First-principles data

ordered CdS0.25Se0.25Te0.5 (R3m) was studied in DFT-PBE, where its volume equals 32.0 A^3/atom.
In experiments on LaSn3 (Pm-3m), the volume is 27.17 Å³/atom (diffraction). Within rev-vdW-DF2, AuCu3-type LaSn3 is found to have a volume of 29.0 A^3/atom.
Ge3As5 (R3m) (external pressure of 1 GPa) was studied in DFT-r2SCAN (remark: doubtful: it relaxed to a cell whose proportions differ from the given one's by over 8%), where its volume equals 21.0 A^3/atom.
Experiment gives CoFe (Pm-3m) a volume of 11.66 Å³/atom (diffraction). Within EAM (force field), CoFe (R-3m) is found to have a volume of 11.3 A^3/atom.
Pb7S5Te2 (C2/m) (-0.75% uniaxial strain along [010]) was studied in DFT-PBEsol, where its volume equals 27.7 A^3/atom.
In experiments on LiNbO3 (R3c), the volume is 10.62 Å³/atom (diffraction). ferroelectric LiNbO3 (R3c) was studied in WC, where its volume equals 10.6 A^3/atom.
Within SCAN, ordered CdSe0.5S0.5 (P-4m2) is found to have a volume of 26.8 A^3/atom.
Mn2Ir4HgGe (R-3m) was studied in DFT-PBE, where its volume equals 15.0 A^3/atom.
Within PBE+D3(BJ), GaSbSeTe2 (R3m) is found to have a volume of 27.0 A^3/atom.
Within PET-OMAD-S (machine-learned potential), ordered W0.375Mo0.625N (P-6m2) (+0.75% strain applied along the [0001] axis) is found to have a volume of 9.9 A^3/atom.
CuPt-ordered Ga0.5Al0.5As (R3m) was studied in PET-OMat-S (machine-learned potential), where its volume equals 23.7 A^3/atom.
CaHfO2S (P4/mmm) (external pressure of 3 GPa) was studied in SevenNet-l3i5 (machine-learned potential), where its volume equals 16.7 A^3/atom.